DFT results

RuAgKF6 (space group No. 149), neutral He_i, 27-site supercell; mBEEF; total magnetization of the cell: 6 μB
Ag3PdLa4 (space group No. 123), Zn_Pd, sublattice concentration 1/4; HSE12; density of states within about 0.4 eV of the Fermi energy: 0.622 states/eV per atom
IrCuLaGe2(100) (space group No. 119), slab thickness = 4.2 Å; r2SCAN+SOC; work function φ: 3.8 eV
V2RuBaO8(10-10) (space group No. 164), slab thickness = 9.5 Å; r2SCAN; work function φ: 4.6 eV
InGa2Te4 (space group I-4), neutral Te vacancy, 35-atom cell, from the pure elements; HSE06 (remark: doubtful: it includes the strain energy of another functional's geometry); defect formation energy: -1.5 eV
Al5PAsSb3 (space group No. 160), Si_Al (next to 3 P and 1 Sb), sublattice concentration 1/20; PBEsol; ΔE_sub: 1.6 eV
Sc2Se3 (space group Fddd), (001) surface, 22.8 Å film; r2SCAN+D3(BJ); ionization energy: 5.5 eV
Rb2PBr5(100) (space group No. 107), slab thickness = 15.4 Å; HSE06; conduction band minimum below the vacuum level: 3.0 eV
Nb2AlC MAX phase (space group P63/mmc), Fe substituting for Al, 12.5% Fe; PBEsol; density of states within about 0.4 eV of the Fermi energy: 0.433 states/eV per atom; spin polarisation near the Fermi level: -3.34 %; maximum local spin moment: 2.777 μB
tetragonal magnesium orthotitanate, Mo_Ti, sublattice concentration 1/4; LDA; total magnetization of the cell: 2 μB; maximum local spin moment: 1.400 μB
SnHgAg2S2Se2 (space group No. 5); LDA; calculated highest occupied to lowest unoccupied eigenvalue gap: 0.017 eV
Zn2Hg2S3Se (space group No. 8), Br_Se, sublattice concentration 1/4; r2SCAN+rVV10; calculated widest band gap in the vicinity of the Fermi level: 0.648 eV; calculated highest occupied to lowest unoccupied eigenvalue gap: 0.000 eV
PdMg2O4 (space group No. 65), Pt_Pd, sublattice concentration 1/4; HSE06; cell parameter a: 5.963 angstrom; unit cell dimension b: 8.487 angstrom; unit-cell edge length c: 3.002 angstrom; avg. dopant–NN distance (6 neighbors): 2.004 angstrom; volume change per atom: 0.553 %
TiIr2Al8 (space group Immm); PBEsol (remark: doubtful: the average over energy may be far from the value at the Fermi level itself, and can even change the other way); density of states within about 0.4 eV of the Fermi energy: 0.353 states/eV per atom
Na2Te2O7 (space group No. 74); SevenNet-0 (machine-learned potential); E_f: -1.3 eV atom⁻¹
AgBS2 (space group P21), (100) surface, 13.0 Å film; PBEsol; conduction band minimum below the vacuum level: 4.3 eV
orthorhombic SrSnO3 (space group Pnma), S substituting for O (5-fold site), 8.33% S; GW (G0W0 from r2SCAN); calculated widest band gap in the vicinity of the Fermi level: 3.016 eV; calculated highest occupied to lowest unoccupied eigenvalue gap: 3.016 eV [measured: undoped SrSnO3 (Pnma): band gap = 4.1 eV]
NiCu8 (space group I4/mmm); PBEsol; lowest optical phonon frequency at Γ (imaginary shown as negative): 155.2 cm^-1
Mn2Ga2Ge (space group P-3m1), (10-10) surface, 10.6 Å film; r2SCAN; net spin moment: 1.3 μ_B/atom
CdTlAsBr6 (space group No. 149); HSE06; calculated lowest direct band-gap energy E_dir: 3.485 eV
Mo2W2Ta3 (space group No. 69); PBEsol; density of states within about 0.4 eV of the Fermi energy: 0.617 states/eV per atom
yttrium trifluoride (space group No. 165); HSE06; calculated widest band gap in the vicinity of the Fermi level: 9.979 eV; calculated highest occupied to lowest unoccupied eigenvalue gap: 9.979 eV
Sn2Zn2La3 (space group No. 71), neutral Sn_i, vs. pure elements, 35 atoms/cell; HSE06 (remark: doubtful: it includes the strain energy of another functional's geometry); defect formation energy: 0.0 eV
SnNbTi2(010) (space group No. 63), slab thickness = 9.6 Å; r2SCAN; density of states within about 0.2 eV of the Fermi energy: 1.151 states/eV per atom